{"formula": "GaC₂N", "sg": "P222₁", "xc": "SevenNet-0 (machine-learned potential)", "remark": "doubtful: it relaxed to a cell whose proportions differ from the given one's by over 8%", "lowest Γ-point phonon frequency excluding acoustic modes (imaginary reported as negative) [cm^-1]": 169.3}
{"formula": "Mo", "sg": "Im-3m", "xc": "LDA", "average DOS within approximately ±0.2 eV of the Fermi level [states/eV per atom]": 0.632, "average Fermi velocity [10⁵ m/s]": 7.886}
{"formula": "zinc-blende CdS", "sg": "F-43m", "case": "at 8 GPa", "xc": "LDA", "cell volume per atom [Å^3/atom]": 21.6, "expt.": "CdS (F-43m) at ambient pressure: volume = 24.81 Å³/atom (diffraction)"}
{"formula": "TiSSe", "case": "atomically thin sheet", "xc": "PBEsol", "calculated bandgap energy [eV]": 0.41}
{"formula": "KAuRe2O8", "sg": "I-4", "xc": "PBEsol", "remark": "without LO-TO splitting", "ω_max(Γ) [cm^-1]": 962}
{"formula": "beta-InSe", "sg": "P63/mmc", "case": "+1.5% biaxial strain in the (0001) plane", "xc": "HSE06@PBE", "calculated bandgap energy [eV]": 0.70, "expt.": "unstrained InSe (P63/mmc): band gap = 1.27 eV (300 K, optical absorption)"}
{"formula": "perovskite potassium zinc fluoride", "sg": "Pm3̄m", "xc": "PBE+U", "cell volume per atom [Å^3/atom]": 13.5, "expt.": "volume = 13.29 Å³/atom (diffraction)"}
{"formula": "arsenic triselenide", "case": "atomically thin sheet, -0.8% uniaxial strain along the shortest lattice vector", "xc": "PBEsol", "conduction band minimum below the vacuum level [eV]": 3.81}